PdCoSi2Ge2 (R-3m) / PET-OMat-S (machine-learned potential) (remark: without LO-TO splitting) / highest optical phonon frequency at Γ 317 cm⁻¹
hafnium(IV) oxide (P4_2/nmc) / DFT-LDA (remark: without LO-TO splitting) / highest optical phonon frequency at Γ 686 cm⁻¹ [measured: HfO2 (P21/c): highest zone-centre phonon 773 cm⁻¹ (Raman scattering)]
Al2GaPAs2 (I-4m2) / PBE+D3(BJ) (remark: without LO-TO splitting) / highest optical phonon frequency at Γ 420 cm⁻¹
Ge2CO6 (C222) / DFT (PBE) (remark: without LO-TO splitting) / highest optical phonon frequency at Γ 1115 cm⁻¹
SnNaN (P6_3mc) / DFT (PBEsol) (remark: without LO-TO splitting) / highest optical phonon frequency at Γ 522 cm⁻¹
nickel monosilicide (Pmmn), (001) plane strained biaxially by -0.75% / PET-OMat-S (machine-learned potential) (remark: without LO-TO splitting) / highest optical phonon frequency at Γ 414 cm⁻¹ [measured: NiSi (Pnma): highest zone-centre phonon 398 cm⁻¹ (film, Raman scattering at room temperature)]
B1 strontium monotelluride, (111) plane strained biaxially by -1.2% / DFT (PBEsol) (remark: without LO-TO splitting) / highest optical phonon frequency at Γ 124 cm⁻¹
PdPtSi (F-43m), uniaxial [001] strain of +3% / DFT (PBE) (remark: doubtful: differences from other cells or methods may come from unequal k-meshes, smearings or other settings; without LO-TO splitting) / highest optical phonon frequency at Γ 320 cm⁻¹